DFT results

TiMoVC2 (R3m); GGA-PBEsol; elastic constant C33: 457.8 GPa; elastic constant C44: 111.2 GPa; Drude plasma energy (mean over directions): 4.197 eV; Drude plasma energy (in the basal plane): 4.182 eV; Drude plasma energy (along c): 4.227 eV; resistivity times mean free path, ρλ (mean over directions): 13.32 10⁻¹⁶ Ω m²
Zn2SeTe (P-4m2), biaxial ε∥ = -3.6%, (001) plane; GGA-PBEsol; elastic constant C33: 98.06 GPa; elastic constant C44: 33.38 GPa; energy relative to the unstrained cell: 17.05 meV/atom; mean in-plane stress, positive in tension: -2.890 GPa; Poisson's ratio (Hill average): 0.332; longitudinal speed of sound in a polycrystal: 4.161 km/s
anatase-type SnO2 (I4_1/amd); GGA-PBEsol; elastic constant C33: 198.7 GPa; elastic constant C44: 37.34 GPa; Poisson's ratio (Hill average): 0.352; longitudinal speed of sound in a polycrystal: 6.015 km/s; transverse speed of sound in a polycrystal: 2.875 km/s; elastic Debye temperature: 401.5 K; vs observed: SnO2 (P42/mnm): Poisson's ratio 0.29 (298 K), longitudinal speed of sound 7.046 km/s (single crystal, Voigt-Reuss-Hill average of ultrasonic elastic constants), Debye temperature 570 K; SnO2 (rutile, P42/mnm): transverse speed of sound 3.818 km/s (298 K, Hill average from single-crystal constants, ultrasonic pulse)
CuWAl6 (P4/mmm); r²SCAN; elastic constant C33: 190.0 GPa; elastic constant C44: 16.92 GPa; Poisson's ratio (Hill average): 0.385; longitudinal speed of sound in a polycrystal: 5.382 km/s; transverse speed of sound in a polycrystal: 2.327 km/s; elastic Debye temperature: 318.5 K
SnGeO4 (I4_1/a); GGA-PBEsol; elastic constant C33: 217.9 GPa; elastic constant C44: 34.53 GPa; Poisson's ratio (Hill average): 0.366; longitudinal speed of sound in a polycrystal: 6.240 km/s; transverse speed of sound in a polycrystal: 2.865 km/s; elastic Debye temperature: 440.5 K
wurtzite BP (P6_3mc), external pressure of 8 GPa; GGA-PBEsol; elastic constant C33: 519.9 GPa; elastic constant C44: 138.2 GPa; Poisson's ratio (Hill average): 0.164; longitudinal speed of sound in a polycrystal: 11.70 km/s; transverse speed of sound in a polycrystal: 7.421 km/s; elastic Debye temperature: 1091 K; vs observed: BP (F-43m) at ambient pressure: Poisson's ratio 0.19, Debye temperature 985 K
Hf2ZrC3 (P-3m1); GGA-PBEsol; elastic constant C33: 467.6 GPa; elastic constant C44: 195.5 GPa; Poisson's ratio (Hill average): 0.205; longitudinal speed of sound in a polycrystal: 6.738 km/s; transverse speed of sound in a polycrystal: 4.104 km/s; elastic Debye temperature: 583.3 K
β-cristobalite SiO2 (I-42d), external pressure of 8 GPa; GGA-PBEsol; elastic constant C33: 134.8 GPa; elastic constant C44: 41.90 GPa; Poisson's ratio (Hill average): 0.242; longitudinal speed of sound in a polycrystal: 5.729 km/s; transverse speed of sound in a polycrystal: 3.343 km/s; elastic Debye temperature: 486.8 K; vs observed: SiO2 (amorphous) at ambient pressure: Poisson's ratio 0.17 (glass), transverse speed of sound 3764 m/s (293 K); SiO2 (amorphous, fused quartz) at ambient pressure: longitudinal speed of sound 5970 m/s (ultrasound); SiO2 (phase not stated) at ambient pressure: Debye temperature 586 K (single crystal)